Crystal & Symmetry & Case & Functional & Result & observed \\
\hline
AgAuClBr & P3m1, No. 156 & - & DFT (PBE) & calculated band gap 0.0 eV & - \\
B$_4$N$_2$AsP & P1, No. 1 & - & WC & density of states within about 0.2 eV of the Fermi level 0.138 states/eV per atom & - \\
NiSi$_2$ & Fm$\bar{3}$m, No. 225 & uniaxial strain ∥ [001]: -1.6% & PET-OMAD-S (machine-learned potential) & volume 13 Å³ per atom & unstrained NiSi2 (Fm-3m): volume 13.17 Å³/atom (diffraction) \\
vacancy-ordered double perovskite K$_2$TiCl$_6$ & - & uniaxial strain ∥ [110]: +0.8% & DFT (PBEsol) & volume 26 Å³ per atom & unstrained K2TiCl6 (Fm-3m): volume 26.08 Å³/atom (diffraction) \\
Heusler TiCo$_2$Sn & Fm$\bar{3}$m, No. 225 & - & DFT (PBE) & volume 14 Å³ per atom & volume 14.02 Å³/atom (diffraction) \\
Ni3Zn & Pm-3m & on the lattice of Ni3Si & DFT (PBEsol) & bulk modulus 252 GPa & - \\
zinc-blende CdTe & F-43m & +1% uniaxial strain along [001], other dimensions held & SCAN & energy relative to the unstrained cell 0.833 meV/atom; uniaxial stress, positive in tension 0.521 GPa & - \\
SnZnTiTe4 & R3m & - & rVV10 & density 5.771 g/cm³; mean distance to the nearest neighbour 2.813 Å; lattice constant a 4.169 Å; lattice constant c 42.58 Å; mean distance from the Zn site to its 3 nearest neighbours 2.573 Å & - \\
ordered GeS$_{0.5}$Te$_{0.5}$ & P4/mmm, No. 123 & - & r2SCAN meta-GGA & formation energy 0.0 eV per atom & - \\
NbVO5 & Cm & +1.6% biaxial strain in the (001) plane & GW (G₀W₀@PBE) & calculated band gap 3.0 eV & - \\
ordered AlP$_{0.75}$As$_{0.25}$ & Amm2, No. 38 & - & DFT (PBE) & electron effective mass 0.31 electron masses & - \\
α-quartz GeO$_2$ & - & - & DFT-LDA & volume 13 Å³ per atom & volume 13.53 Å³/atom (diffraction) \\